Calculated properties

## tetragonal LiH2N, neutral v_H defect (site 1 of 2), 32-atom cell
HSE06 hybrid DFT results
remark: doubtful
calculated largest eigenvalue gap in the neighborhood of the Fermi level: 2.757 eV

## Sn2SiS4 (P21/c)
PBE0@PBE results
calculated largest eigenvalue gap in the neighborhood of the Fermi level: 3.190 eV
calculated occupied-unoccupied gap: 3.190 eV
experiment: band gap = 2.0 eV (monoclinic)

## tantalum pentoxide (C2/m)
PBE0@PBE results
calculated largest eigenvalue gap in the neighborhood of the Fermi level: 5.641 eV
calculated occupied-unoccupied gap: 5.641 eV
experiment: Ta2O5 (Amm2): band gap = 4.0 eV (powder, diffuse reflectance)

## YScSi2O7 (C2)
vdW-DF-cx results
calculated largest eigenvalue gap in the neighborhood of the Fermi level: 4.673 eV
calculated occupied-unoccupied gap: 4.673 eV

## LuGaAl2O6 (R3), neutral Al_Ga defect, 40-atom cell
PBE0 results
calculated largest eigenvalue gap in the neighborhood of the Fermi level: 7.000 eV
calculated occupied-unoccupied gap: 7.000 eV

## In2SeS (P-3m1), under -1.5% of biaxial strain in the (0001) plane
HSE06@PBE results
calculated largest eigenvalue gap in the neighborhood of the Fermi level: 1.513 eV
calculated occupied-unoccupied gap: 1.513 eV

## HfZrGe2O8 (I-4), neutral Hf_Ge defect (site 2 of 2), 24-atom cell
HSE06@PBE results
calculated largest eigenvalue gap in the neighborhood of the Fermi level: 6.071 eV
calculated occupied-unoccupied gap: 6.071 eV

## ScInN2 (R-3m), neutral v_In defect, 28-atom cell
HSE06 hybrid DFT results
remark: doubtful: the moment doesn't fit the electron count, so bands are partly filled on this k-mesh
calculated largest eigenvalue gap in the neighborhood of the Fermi level: 2.545 eV
calculated occupied-unoccupied gap: 0.000 eV
M_tot per cell: 2.753 μB
maximum site-projected spin moment: 0.371 μB

## Cd3ZnS4 (P-42m), neutral Zn_i defect, under -0.5% of biaxial strain in the (001) plane, 32-atom cell
PBE0 results
calculated largest eigenvalue gap in the neighborhood of the Fermi level: 2.117 eV
calculated occupied-unoccupied gap: 2.117 eV

## wurtzite magnesium telluride, Bi_Te defect, under -0.5% of biaxial strain in the (0001) plane, 1 in 18
HSE06 hybrid DFT results
calculated largest eigenvalue gap in the neighborhood of the Fermi level: 1.678 eV
calculated occupied-unoccupied gap: 0.635 eV
M_tot per cell: 1 μB
maximum site-projected spin moment: 0.325 μB
experiment: undoped MgTe (β, wurtzite, P63mc): band gap = 3.49 eV (direct)

## ferroelectric LiTaO3 (R3c)
HSE06@PBE results
calculated largest eigenvalue gap in the neighborhood of the Fermi level: 5.602 eV
calculated occupied-unoccupied gap: 5.602 eV
experiment: band gap = 4.5 eV (UV absorption edge)

## MoWSe4 (P-6m2), neutral H interstitial, 24-atom cell
PBE+D3(BJ) results
calculated largest eigenvalue gap in the neighborhood of the Fermi level: 0.507 eV
calculated occupied-unoccupied gap: 0.000 eV
experiment: Mo0.5W0.5Se2 (monolayer, P63/mmc): optical gap = 1.63 eV (monolayer, 12 K, photoluminescence)

## K2PdC2 (P-3m1), neutral Pd vacancy, 30-atom cell
HSE06@PBE results
calculated largest eigenvalue gap in the neighborhood of the Fermi level: 2.578 eV
calculated occupied-unoccupied gap: 2.578 eV
experiment: K2PdC2 (P-3m1): optical gap = 2.55 eV (at the absorption edge's inflection point, at an unstated temperature, by diffuse reflectance, on a powder)

## Al4SeS3 (P3m1)
HSE06@PBE results
calculated largest eigenvalue gap in the neighborhood of the Fermi level: 2.012 eV
calculated occupied-unoccupied gap: 2.012 eV

## MgCdZnTe3 (P3m1), In substituting for Zn, 1 in 4
HSE06 hybrid DFT results
remark: doubtful
calculated largest eigenvalue gap in the neighborhood of the Fermi level: 0.997 eV
M_tot per cell: 0.000 μB
maximum site-projected spin moment: 0.000 μB

## HfSi3O8 (P2/m)
HSE06 hybrid DFT results
calculated largest eigenvalue gap in the neighborhood of the Fermi level: 3.395 eV
calculated occupied-unoccupied gap: 3.395 eV